First-principles data

When Ag2BiNbO6 (R3, #146) is calculated with DFT (r2SCAN), the calculated band gap is 0.2 eV.
When Al3Mo8N16 (P6_3/mmc, #194) is calculated with DFT (r2SCAN), the calculated band gap is 0.0 eV.
When Tl3In2AlCl18 (P21212) is calculated with DFT (r2SCAN), the calculated band gap is 1.6 eV.
We ran hybrid DFT (HSE06) on RbCaCl3 (Pnma) and found that its calculated band gap is 6.9 eV.
Experimentally, Cu4O3 (I41/amd) has a band gap of 1.5 eV (film, optical absorption). When Cu4O3 (I41/amd) is calculated with DFT (r2SCAN), the calculated band gap is 0.6 eV.
When Bi4Ge2Te5 (R-3m, #166) is calculated with r²SCAN+D4, the calculated band gap is 0.0 eV.
When Ti8C2N5 (Immm, #71) is calculated with DFT (r2SCAN), the calculated band gap is 0.0 eV.
When Rh2SnTe (P21) is calculated with hybrid DFT (HSE06), the calculated band gap is 0.0 eV.
When B3S4Br (P3_121, #152) (start: r²SCAN) is calculated with GW (G₀W₀@r²SCAN), the calculated band gap is 5.1 eV.
When Ca3HgZn2Al10Te20 (P1, #1) is calculated with hybrid DFT (HSE06), the calculated band gap is 2.2 eV.
When Se5S (C2, #5) is calculated with r²SCAN+rVV10, the calculated band gap is 1.2 eV.
We ran r²SCAN+rVV10 on MgIn2Te4 (Pmn2_1, #31) and found that its calculated band gap is 1.3 eV.
When Cs8PbSn3Te12 (P2/m) is calculated with HSE06+D3, the calculated band gap is 1.2 eV.
We ran hybrid DFT (HSE06) on KCuSe (P6_3/mmc, #194) and found that its calculated band gap is 1.4 eV.
Experimentally, AlF3 (R-3c) has a band gap of 11.0 eV (approximate value). When AlF3 (P2_1/m, #11) is calculated with hybrid DFT (HSE06), the calculated band gap is 10.2 eV.
When Hg2ZnTeSe2 (I-4m2, #119) is calculated with hybrid DFT (HSE06), the calculated band gap is 0.3 eV.
We ran DFT (r2SCAN) on Gd2GaHf3N3 (C2/m) and found that its calculated band gap is 0.0 eV.
We ran DD-r²SCANH on KNOF2 (Pnma, #62) and found that its calculated band gap is 8.2 eV.
We ran hybrid DFT (HSE06) on ordered HfSn0.5Ge0.5O4 (I-42m, #121) and found that its calculated band gap is 4.2 eV.
When Li2Al2W3TeO16 (P1, #1) is calculated with DD-r²SCANH with spin-orbit coupling, the calculated band gap is 5.2 eV.
We ran DFT (r2SCAN) on LiMgAl3Si9O24 (R3) and found that its calculated band gap is 5.1 eV.
When RhSn12Ge2TaO32 (Fmmm, #69) is calculated with hybrid DFT (HSE06), the calculated band gap is 2.1 eV.
When Sr3GeSe3S (R3m, #160) is calculated with G0W0 with spin-orbit coupling, the calculated band gap is 2.2 eV.
We ran DFT (r2SCAN) on Ag3Ta4O12 (Im-3, #204) and found that its calculated band gap is 0.0 eV.
We ran DFT (r2SCAN) on GdSc3S6 (P21/m) and found that its calculated band gap is 0.9 eV.
We ran DFT (r2SCAN) on Hf6Sb2N (P2_12_12, #18) and found that its calculated band gap is 0.0 eV.
When CsIn2GaSb2Te2 (I-4m2, #119) is calculated with G0W0 with spin-orbit coupling, the calculated band gap is 0.8 eV.
When Ba2EuZn2 (Cmcm) is calculated with DFT (r2SCAN), the calculated band gap is 0.0 eV.
When SmCoGe2 (Immm, #71) is calculated with DFT (r2SCAN) (remark: 4f levels left out), the calculated band gap is 0.0 eV.
We ran r²SCAN0 on Ba7Ca16HgBr48 (P31m, #157) and found that its calculated band gap is 4.3 eV.
We ran DD-RSH-CAM with r²SCAN's spin-orbit coupling on Cs6Pb5InBr18 (P-1, #2) and found that its calculated band gap is 2.5 eV.
When Bi3SbS6 (Pmc2_1, #26) is calculated with hybrid DFT (HSE06), the calculated band gap is 1.8 eV.